Simulation summary

MACE-MPA-0 (machine-learned potential) run on ScYO3 (#167) finished: cell volume per atom = 14.6 Å^3/atom
DFT-LDA run on SnBr4 (#14) finished: calculated lowest direct band-gap energy E_dir = 2.287 eV
r2SCAN meta-GGA run on Mg3Sb2 (#164) finished: unit cell dimension a = 4.568 angstrom, cell parameter along the c axis = 7.244 angstrom, ρ_calc = 4.014 g/cm3, average distance from each atom to its closest neighbor = 2.879 angstrom, shortest center-to-vertex distance in the Sb coordination polyhedron = 2.819 angstrom, maximum first-shell bond length around antimony = 3.115 angstrom; vs expt.: a = 4.57, c = 7.23 Å (La2O3 type (D5_2)), density = 4.088 g/cm³ (α)
SevenNet-0+D3(BJ) (machine-learned potential) run on Ga4TeSe3 (#156), +1% uniaxial strain along [0001] finished: cell volume per atom = 26.1 Å^3/atom
DFT (PBEsol) run on CaMg4Nd (F-43m) (remark: not the ground state) finished: ρ_calc = 2.849 g/cm3, average distance from each atom to its closest neighbor = 3.242 angstrom, unit cell dimension a = 8.691 angstrom, average distance from the Nd site to its 16 nearest neighbors = 3.642 angstrom
MACE-MPA-0 (machine-learned potential) run on Ca2CuSbO4 (#123) finished: E_f = -1.83 eV per atom
TPSS run on Pb2SSe (#123), +3% uniaxial strain along [001] (remark: without LO-TO splitting) finished: highest phonon wavenumber at q = 0 (without LO–TO splitting) = 87 cm^-1
DFT-LDA run on BiSbSe3, 2D form, +2% uniaxial strain along a shortest lattice vector, other dimensions held (remark: doubtful) finished: ionization energy = 5.99 eV
SevenNet-l3i5+D3(BJ) (machine-learned potential) run on Cu2InAlO4 (#44), -1% biaxial strain in the (100) plane finished: cell volume per atom = 11.8 Å^3/atom
DFT (PBE) run on fcc Co finished: cell volume per atom = 11.0 Å^3/atom; vs expt.: volume = 11.17 Å³/atom (diffraction)
r2SCAN meta-GGA run on HfZrN (#6) finished: E_f = -1.42 eV per atom
r2SCAN meta-GGA run on GeSi2C2Sn (#156), +0.8% uniaxial strain along [11-20] finished: cell volume per atom = 15.6 Å^3/atom
PET-OMAD-S (machine-learned potential) run on Mg2GaVP4 (#82), +2% biaxial strain in the (100) plane, other dimensions held finished: strain-induced change in total energy = 7.506 meV atom⁻¹, mean in-plane stress σ_∥ (positive = tensile) = 2.641 GPa
DFT (PBEsol) run on Au5As (#155) finished: cell volume per atom = 17.5 Å^3/atom
r²SCAN+SOC run on Hf2TiC3 (#139) finished: E_f = -1.06 eV per atom
DFT (PBE) run on PdMn (#221), on the lattice of NiMn finished: calculated VBM–CBM gap = 0.00 eV; vs expt.: unstrained PdMn (P4/mmm): band gap = 0 eV (metallic, no gap)
r2SCAN meta-GGA run on AlRu (Pm-3m), on the lattice of AlNi finished: average distance from each atom to its closest neighbor = 2.478 angstrom, average distance from the Ru site to its 8 nearest neighbors = 2.478 angstrom
PBE+D3(BJ) run on Mo4S4SeTe3 (#8), +0.8% biaxial strain in the (100) plane finished: strain-induced change in total energy = 1.632 meV atom⁻¹, mean in-plane stress σ_∥ (positive = tensile) = 1.722 GPa
optB88-vdW run on TaMoS4 (#12), +3% uniaxial strain along [010] finished: calculated VBM–CBM gap = 0.00 eV
revTPSS run on L10 PtPd (#123) finished: cell volume per atom = 14.8 Å^3/atom
r2SCAN meta-GGA run on 2H-CuAlO2 (P63/mmc) finished: cell volume per atom = 9.9 Å^3/atom; vs expt.: volume = 9.99 Å³/atom (diffraction)
DFT (PBE) run on HfMo3N4 (#10), -3% biaxial strain in the (001) plane finished: N(E) within ~0.2 eV of E_F = 0.426 states/eV per atom, strain-induced change in total energy = 40.40 meV atom⁻¹, mean in-plane stress σ_∥ (positive = tensile) = -21.51 GPa
DFT (PBEsol) run on Mn2FeTe3 (#155), -2.25% biaxial strain in the (0001) plane, other dimensions held finished: N(E) within ~0.4 eV of E_F = 1.045 states/eV per atom, spin polarization near E_F = -41.55 %, largest single-site spin moment (m_max) = 3.439 Bohr magnetons
HSE06 hybrid DFT run on HfSSe, 2D form finished: calculated lowest direct band-gap energy E_dir = 1.699 eV
DFT (PBE) run on nantokite (CuCl), +1.5% uniaxial strain along [110] (remark: without LO-TO splitting) finished: highest phonon wavenumber at q = 0 (without LO–TO splitting) = 136 cm^-1; vs expt.: unstrained CuCl (F-43m): highest zone-centre phonon = 173 cm⁻¹ (single crystal, 80 K, Raman)
PET-OMAD-S (machine-learned potential) run on SnGeS2 (#160) finished: bulk modulus B = 50 GPa
PW91 run on MoTaW2 (#123), on the lattice of TiTaW2 finished: calculated VBM–CBM gap = 0.00 eV
Stillinger-Weber (force field) run on CdZn5S6 (Cm) finished: cell volume per atom = 20.6 Å^3/atom
DFT (PBE) run on RuCoNi2Si8 (#10) finished: shortest center-to-vertex distance in the Ni coordination polyhedron = 2.350 angstrom, maximum first-shell bond length around nickel = 2.392 angstrom
PET-MAD-S 1.6 (machine-learned potential) run on Mg6S3Se2Te (P3m1) finished: bulk modulus B = 49 GPa
DFT (PBE) run on CaFe2ZrO6 (#146) finished: largest single-site spin moment (m_max) = 3.713 Bohr magnetons
MACE-MPA-0 (machine-learned potential) run on Pb2RuSnO6 (#123) (remark: without LO-TO splitting) finished: highest phonon wavenumber at q = 0 (without LO–TO splitting) = 704 cm^-1